DFT results

crystal & space group & system & functional & remark & result & measured \\
\hline
Sr3Al2O6 (tristrontium aluminate) & I4/mmm & - & G0W0@r2SCAN, before the exciton & - & computed fundamental gap from G0W0 without electron–hole interaction 4.54 eV & - \\
Cd2HgSSe2 & Cmc21 & - & r2SCAN with spin-orbit coupling & - & spin-orbit split-off energy Δ_SO (r2SCAN) 0.204 eV; VBM spin splitting (r2SCAN) 0.000 meV; linear-in-k spin-splitting parameter of the valence band edge from r²SCAN 0.08 eV Å; r2SCAN Rashba fraction of the VBM spin texture 89 %; r²SCAN VB-edge uniaxial spin fraction 81 % & - \\
AgBiMo2O8 & C2/m & - & DD-RSH-CAM & - & computed E_g (DD-RSH-CAM) 3.62 eV & - \\
Dy2NiSb4 & P-4m2 & - & RPA on RPBE's orbitals, for r2SCAN+rVV10's lowest face & - & RPA surface energy 0.94 J/m^2 & - \\
Ga5Ta2Zn & P-4m2 & - & DFT-r2SCAN & - & E_f -0.2 eV per atom & - \\
Ni3N (trinickel nitride) & P6322 & (11-22) facet, no spin & DFT-r2SCAN & - & workfunction 4.7 eV & - \\
(110) Fe3Mo6N2Ni surface & P21 & - & PET-MAD, on structures that it relaxed and DFT didn't & on the FeNi side of (110), with the saddle 0.52 eV below the gas & NH3 dissociation barrier starting from the gas-phase molecule, with energies and relaxed structures from a machine-learned interatomic potential 0.00 eV & - \\
(010) Be3Ga2Nb3 surface & Cmcm & - & DFT-r2SCAN & on (010), nearest to Be & r2SCAN H2O* dissociation barrier 0.08 eV; r2SCAN transition-state energy for H2O dissociation -0.744 eV & - \\
Mn3Pd5Sn2 & R-3m & neutral vacant manganese site & DFT-r2SCAN & - & total magnetic moment change ΔM upon vacancy formation -4.34 Bohr magnetons & - \\
Ho2Ni2In & Cmmm & - & a learned potential, on slabs that it relaxed and DFT didn't & - & area-weighted surface energy of the Wulff shape (MLIP-relaxed slabs, no DFT relaxation) 1.47 J/m^2; surface area share of the dominant form in the equilibrium morphology (slabs relaxed by ML potential, not DFT) 33.5 %; flatness of the equilibrium crystal shape from slabs relaxed with a machine-learning potential rather than DFT 1.03; elongation of the Wulff polyhedron based on surface slabs relaxed by a machine-learned force field instead of DFT 1.02; Wulff particle sphericity Ψ (surface slabs relaxed by a machine-learning force field, not DFT) 0.96 & - \\
PdSnY & Pnma & - & r2SCAN+rVV10 & - & bulk modulus B_0 104 GPa & - \\
alpha-stannous selenide & Pnma & - & r2SCAN+rVV10 & - & vacuum potential step across an isolated monolayer 0.00 eV & - \\
BeCdSn2As4 & I-4 & - & the study of doping limits (r2SCAN, against HSE06's band edges) & - & E_CBM − E_pin for n-type doping -0.251 eV; E_F − E_V at the p-type doping limit -0.06 eV & - \\
ScNiCu & Imma & (011) surface, no spin & DFT-r2SCAN & - & surface energy 1.8 J/m^2 & - \\
K3MnO8V2 & C2/m & - & r2SCAN+U & - & ρ 3.25 g/cm³; energy above the convex hull of competing phases 2 meV/atom & - \\
O2Sm2Te & I4/mmm & - & DFT-r2SCAN & - & ε_∞ (r2SCAN) 6.33 & - \\
Ca3O32P8SnV4 & Cm & - & r2SCAN+U & - & average volume per atom 12 Å3/atom & - \\
(201) Hf2N4Zr surface & C2/m & - & DFT-r2SCAN & - & surface energy 1.2 J/m^2 & - \\
RbYSe2 & R-3m & - & r2SCAN+rVV10 & - & ρ 4.58 g/cm³; E_coh 4.69 eV per atom & - \\
MgMo3S4 & P-1 & - & r2SCAN+rVV10 & - & magnetic moment per atom 0.0 μB/atom & - \\
sinoite (disilicon dinitride oxide) & - & - & DFT-r2SCAN & - & ρ 2.81 g/cm³; energy above the convex hull of competing phases -27 meV/atom; E_coh 6.17 eV per atom & density 2.8 g/cm³ (theoretical (fully dense) density) \\
HfZr2Rh3 & Cmcm & (010) surface & r2SCAN+rVV10 & - & workfunction 4.0 eV & - \\
AgIn3Sc4 & Im-3m & - & DFT-r2SCAN & - & ρ 6.01 g/cm³; energy above the convex hull of competing phases 23 meV/atom; E_coh 3.74 eV per atom; electronic density of states at the Fermi level N(E_F) 0.75 per eV per atom & - \\
(001) K2NiF4-type F4MgRb2 surface & - & - & r2SCAN+U+rVV10 & - & ionization potential (IP) 6.3 eV & - \\
Ag2Zn(CO3)2 & R-3 & - & DFT-r2SCAN & - & average volume per atom 11 Å3/atom & - \\
Y7Al2Te2 & Imm2 & - & DFT-r2SCAN & - & average volume per atom 29 Å3/atom & - \\
TlCu4Se3 & P4/mmm & (103) surface & DFT-PBEsol & - & surface energy 0.2 J/m^2 & - \\
SnTaTi2 & Cmcm & - & DFT-r2SCAN & - & elongation of the Wulff polyhedron 1.14; Wulff shape flatness 1.1; proportion of the equilibrium particle surface occupied by the dominant facet type 34 %; ⟨γ⟩_Wulff 1.86 J/m^2; 5 nm particle formation energy -0.033 eV per atom; sphericity Ψ of the equilibrium particle shape 0.94 & - \\
(110) Nb4TaW4 surface & I4/mmm & - & DFT-r2SCAN & - & surface energy 2.7 J/m^2 & - \\
(001) Ir2Nd5Pb surface & I4/mcm & - & DFT-r2SCAN & - & surface energy 0.8 J/m^2 & - \\
Cu2La3Si3 & Cmcm & - & DFT-r2SCAN & - & shear modulus 38 GPa; elastic modulus 97 GPa & - \\
LiPt & P-6m2 & - & DFT-r2SCAN & - & average volume per atom 14 Å3/atom & volume 13.62 Å³/atom (diffraction) \\